Calculated properties

NiCdF6 (R-3), [0001] axis strained uniaxially by +2%
functional: DFT (r2SCAN)
mean atomic volume: 12.2 Å3/atom

CaIrO3 (P6_322), at 2 GPa
functional: r2SCAN+SOC
mean atomic volume: 13.3 Å3/atom
experimental value: CaIrO3 (Cmcm) at ambient pressure: volume 11.34 Å³/atom (diffraction)

Li2RuBr6 (R-3)
functional: optPBE-vdW
mean atomic volume: 25.7 Å3/atom

Rb2CsNbO4 (Aem2)
functional: DFT-PBEsol
mean atomic volume: 24.7 Å3/atom

HfTi4N5 (Immm), +0.5% uniaxial strain along [010]
functional: DFT-PBEsol
mean atomic volume: 9.8 Å3/atom

NaSrCoH6 (F-43m)
functional: DFT (r2SCAN)
mean atomic volume: 10.5 Å3/atom

Cd2HgBeTe4 (Cm)
functional: PET-OMat-S (machine-learned potential)
mean atomic volume: 32.6 Å3/atom

CoNi4Ru2Al4 (P3m1)
functional: PET-OMat-S (machine-learned potential)
mean atomic volume: 13.0 Å3/atom

Sc4ZrN (C2/c)
functional: DFT-PBEsol
mean atomic volume: 19.4 Å3/atom

NaLiMoO4 (I-4)
functional: DFT (r2SCAN)
mean atomic volume: 15.9 Å3/atom

zinc-blende MoN
functional: MS1
mean atomic volume: 12.4 Å3/atom
experimental value: MoN (P63mc): volume 10.01 Å³/atom (diffraction)

LaFe2Ge (P63/mmc)
functional: DFT-PBEsol
mean atomic volume: 18.4 Å3/atom